{"compound": "PbZnSe2", "space_group": "Pmn21", "system": "on the lattice of HgZnSe2", "method": "HISS", "remark": "doubtful: a control may not isolate what it is meant to, or may not be quite as described", "computed smallest direct gap [eV]": 1.873}
{"compound": "NaLaHfO4", "space_group": "P4/nmm, #129", "method": "HSE06", "computed smallest direct gap [eV]": 4.976}
{"compound": "TeOH2", "space_group": "Pca21", "method": "HSE06+D3(BJ)", "computed smallest direct gap [eV]": 2.045}
{"compound": "Pb7HgTe8", "space_group": "Pmmm, #47", "method": "HSE06", "computed smallest direct gap [eV]": 0.978}
{"compound": "TiGeO4", "space_group": "I41/a, #88", "method": "r2SCAN", "computed smallest direct gap [eV]": 3.086}
{"compound": "MoSnS4", "space_group": "I-4, #82", "method": "GW (G0W0 from HSE06)", "remark": "doubtful", "computed smallest direct gap [eV]": 0.647}
{"compound": "LiInO2", "space_group": "R3m, #160", "method": "r2SCAN0", "computed smallest direct gap [eV]": 4.823}
{"compound": "Cd2HgBeS4", "space_group": "R3m, #160", "method": "PBEsol", "computed smallest direct gap [eV]": 0.840}
{"compound": "InSbO4", "space_group": "I-4, #82", "method": "HSE06", "computed smallest direct gap [eV]": 4.137}
{"compound": "Ge2Si", "space_group": "P-3m1, #164", "system": "(0001) biaxial strain, ε = +1.5%", "method": "r2SCAN", "computed smallest direct gap [eV]": 0.484}
{"compound": "MgCdHgZnTe4", "space_group": "Pm, #6", "method": "HLE16", "computed smallest direct gap [eV]": 1.433}
{"compound": "In2Ga5Sb7", "space_group": "I-4m2", "method": "HSE03+SOC", "remark": "doubtful: the gap is so narrow that the bands may be crossed or inverted", "computed smallest direct gap [eV]": 0.126}
{"compound": "chalcopyrite AgAlSe2", "method": "HSE06", "computed smallest direct gap [eV]": 2.320, "measured": "band gap = 2.55 eV"}
{"compound": "InGa3Te3S", "space_group": "P3m1, #156", "system": "(0001) biaxial strain, ε = -2%", "method": "r2SCAN+D3(BJ)", "computed smallest direct gap [eV]": 1.313}
{"compound": "Cs2BaCl2Br2", "space_group": "I4/mmm, #139", "system": "constrained to the Cs2PbCl2Br2 lattice", "method": "HSE06", "computed smallest direct gap [eV]": 5.635}
{"compound": "Ba2Y2O5", "space_group": "C2/m, #12", "system": "ε_[100] = -1.5%, uniaxial", "method": "ωB97X", "computed smallest direct gap [eV]": 9.361}
{"compound": "zinc-blende SiC", "system": "strained +1.5% in shear between [110] and [001]", "method": "HSE06", "computed smallest direct gap [eV]": 5.745, "measured": "unstrained SiC (3C, F-43m): smallest direct gap = 6.0 eV (298 K)"}
{"compound": "cinnabar HgTe", "system": "biaxially strained by +2% in the (11-20) plane, cell otherwise fixed", "method": "DD-r2SCANH", "computed smallest direct gap [eV]": 1.725, "measured": "unstrained HgTe (F-43m): band gap = 0 eV (a semimetal, at an unstated temperature)"}
{"compound": "Sc3Y2GaN6", "space_group": "P-6m2, #187", "method": "rev-vdW-DF2", "computed smallest direct gap [eV]": 1.264}
{"compound": "BaZrN2", "space_group": "P4/nmm, #129", "method": "DD-PBE0", "computed smallest direct gap [eV]": 2.064, "measured": "smallest direct gap = 1.99 eV (298 K, diffuse reflectance)"}
{"compound": "beta-CuCNS", "space_group": "P63mc, #186", "system": "strained +3.6% in shear between [0001] and [1-100]", "method": "DD-r2SCANH", "computed smallest direct gap [eV]": 4.306, "measured": "CuCNS (rhombohedral beta-CuCNS, R3m): smallest direct gap = 3.84 eV (film, UV-vis absorption)"}
{"compound": "Mg2InAl3O8", "space_group": "R-3m, #166", "method": "PBEsol", "computed smallest direct gap [eV]": 3.605}
{"compound": "Lu6WS12", "space_group": "R-3, #148", "method": "r2SCAN+SOC", "computed smallest direct gap [eV]": 0.735}
{"compound": "SrCaAuBi", "space_group": "F-43m, #216", "method": "PBE0", "computed smallest direct gap [eV]": 0.895}
{"compound": "LaSeO3H", "space_group": "P21/m", "system": "on the lattice of LaSeO3F", "method": "PBEsol", "computed smallest direct gap [eV]": 2.642}
{"compound": "Rb4SeTe", "space_group": "R-3m, #166", "system": "(11-20) biaxial strain, ε = -1.2%", "method": "LDA", "computed smallest direct gap [eV]": 1.637}
{"compound": "ScInN2", "space_group": "P4/nmm", "system": "+1.5% biaxial strain in the (001) plane", "method": "PBEsol", "computed smallest direct gap [eV]": 0.574}
{"compound": "BaCaIn2Al2Te8", "space_group": "P422, #89", "method": "HSE06", "computed smallest direct gap [eV]": 1.717}
{"compound": "HfS2", "space_group": "R-3m", "method": "r2SCAN+D3(BJ)", "computed smallest direct gap [eV]": 2.324}
{"compound": "K3InNb2O8", "space_group": "P-3m1, #164", "method": "PBEsol", "computed smallest direct gap [eV]": 4.222}
{"compound": "PbHg4Se4Te", "space_group": "I-4m2", "method": "HSE06", "computed smallest direct gap [eV]": 0.539}
{"compound": "AlTaO4", "space_group": "C2/m, #12", "method": "HSE06", "computed smallest direct gap [eV]": 6.155}